Simulation summary

Crystal & Symmetry & System & Method & Remark & Result & experimental value \\
\hline
AlCl₃ & C2/m, No. 12 & free-standing 2D crystal, 3L & PBE+D3(BJ) & - & IP 7.8 eV & - \\
Ag1 Al3 Cu2 & No. 5 & - & r2SCAN & - & DOS within ~0.2 eV of E$_{F}$ 0.280 states/eV per atom & - \\
Co1 Fe3 In1 Ir3 & No. 47 & - & r2SCAN & - & net spin moment 1.7 μB per atom & - \\
C1 Hf1 N1 Zr1 & No. 160 & neutral native Hf interstitial, relative to the pure elements, supercell of 28 atoms & PBEsol & doubtful: it includes the strain energy of another functional's geometry & energy of formation 10.2 eV & - \\
Pt1 S4 Sn1 & No. 12 & atomically thin sheet, 1L nanosheet & LDA & - & calculated E$_{g}$^dir 1.682 eV & - \\
rock-salt scandium nitride(0 0 1) slab & - & t$_{film}$ = 6.7 Å & PBEsol & - & average distance from each atom to its closest neighbor 2.178 Å; vertical distance between the film's topmost and bottommost nuclei 4.371 Å; minimum atomic pair distance r$_{min}$ 2.171 Å & - \\
Mn2V2O7 & C2/m & - & PBE & - & highest spin magnetic moment among all atomic sites 4.123 Bohr magnetons & Mn2V2O7 (alpha, triclinic, P-1): ordered moment = 5.19 μB (single crystal, for Mn, 4 K, single-crystal neutron diffraction refinement) \\
B2 C1 Se1 & No. 160 & atomically thin sheet, 1L nanosheet & LDA & doubtful & IP 4.6 eV & - \\
Al2 Ti1 & No. 63 & - & LDA & - & calculated band gap 0.0 eV & - \\
Ni3Si & P4/mmm & neutral Ni vacancy (site 2 of 2), under +2% of biaxial strain in the (001) plane, 32-atom cell & PBEsol & - & mean radial shift ⟨Δr⟩ of the defect's first neighbours (negative if inward) -0.030 Å; largest displacement magnitude among host-lattice atoms 0.053 Å & - \\
Pb4TeS3 & Pm-3m & - & PBE & - & calculated density 7.408 g/cm³; average distance from each atom to its closest neighbor 3.090 Å; a-axis length 6.179 Å; average distance from S to its 6 nearest neighbors 3.090 Å; average distance from Te to its 6 nearest neighbors 3.090 Å & - \\
Ag1 Li3 & No. 225 & - & PW91 & - & mean atomic volume 16 Å3/atom & - \\
Ga2AlPAs2 & Imm2 & - & PET-OMat-S (machine-learned potential) & - & mean atomic volume 23 Å3/atom & - \\
ordered Ga$_{0.5}$Al$_{0.5}$P & No. 160 & neutral Al vacancy defect, relative to the pure elements, supercell of 28 atoms & LDA & doubtful: it includes the strain energy of another functional's geometry & energy of formation 3.2 eV & - \\
MoS2 & - & sheet & HSE06 & - & electron affinity 4.0 eV & - \\
orthorhombic magnesium germanium nitride & - & substitutional C impurity at the N site (site 1 of 2), 1-in-16 replacement & PBEsol & - & calculated largest gap near E$_{F}$ 1.820 eV; calculated E$_{LUMO}$ − E$_{HOMO}$ 0.475 eV & MgGeN2 (Pna21): band gap = 4.28 eV (film, optical transmittance) \\